With DFT (r2SCAN), we obtain for Mn2LiGe (Fm-3m, #225) a bulk modulus of 67 GPa.
With DFT (r2SCAN), we obtain for PtIrMn (P4mm, #99) a bulk modulus of 229 GPa.
With DFT (r2SCAN), we obtain for Al9Fe6Ge (P4/nmm, #129) a bulk modulus of 124 GPa.
Calculations on PtIr3Sc3PaSb3Te (R3m, #160) with DFT (r2SCAN) yield a bulk modulus of 127 GPa.
Calculations on Mn2CoPd (Fm-3m) with DFT (r2SCAN) yield a bulk modulus of 153 GPa.
With r2SCAN+rVV10, we obtain for VSe2 (Pa-3) a bulk modulus of 82 GPa. In the lab, VSe2 (1T trigonal, P-3m1) shows a bulk modulus of 46.5 GPa (300 K, high-pressure powder x-ray diffraction).
With DFT (r2SCAN), we obtain for AgCu3Ni2Ge2S8 (P2) a bulk modulus of 79 GPa.
With r2SCAN+rVV10, we obtain for SnZnSb2 (P-42c, #112) a bulk modulus of 50 GPa. As measured, SnZnSb2 (I-42d) has a bulk modulus of 52.6 GPa (polycrystal, from pulse-echo speeds of sound extrapolated to zero porosity).
With DFT (r2SCAN), we obtain for MoMnC (Pmn21) a bulk modulus of 199 GPa.
With r2SCAN+U, we obtain for Mo19O49 (P1, #1) a bulk modulus of 30 GPa.
With DFT (r2SCAN), we obtain for TlMn2As2 (I4/mmm, #139) a bulk modulus of 34 GPa.
Calculations on Sr5GeSb2 (Pnma, #62) with r2SCAN+rVV10 yield a bulk modulus of 30 GPa.
With r2SCAN+rVV10, we obtain for SnPbBa (P-3m1, #164) a bulk modulus of 36 GPa.
With DFT-PBEsol, we obtain for Fe2Nb4Ge (P6/mmm, #191) a bulk modulus of 204 GPa.
With r2SCAN+rVV10, we obtain for VSCl (I4_1md, #109) a bulk modulus of 49 GPa.
Calculations on MoNa3O4F (Pnma, #62) with r2SCAN+rVV10 yield a bulk modulus of 42 GPa.
With DFT (r2SCAN), we obtain for Ta3C2 (R-3m, #166) a bulk modulus of 292 GPa.
With DFT (r2SCAN), we obtain for Pd17La2 (R-3m, #166) a bulk modulus of 151 GPa.
Calculations on IrOsTa2 (P4/mmm, #123) with DFT-PBEsol yield a bulk modulus of 301 GPa.
Calculations on HoVO4 (I41/amd) with DFT (r2SCAN) yield a bulk modulus of 148 GPa. In experiments on it, the bulk modulus is 143 GPa (powder, high-pressure X-ray diffraction in argon).
With DFT (r2SCAN), we obtain for Ru3Co (P-3m1, #164) a bulk modulus of 293 GPa.
Calculations on IrSr2O3 (Immm, #71) with DFT (r2SCAN) yield a bulk modulus of 121 GPa.
With r2SCAN+rVV10, we obtain for SnPb2SrTeSe3 (Pmmm, #47) a bulk modulus of 49 GPa.
With DFT (r2SCAN), we obtain for IrTh2S (Cmcm, #63) a bulk modulus of 122 GPa.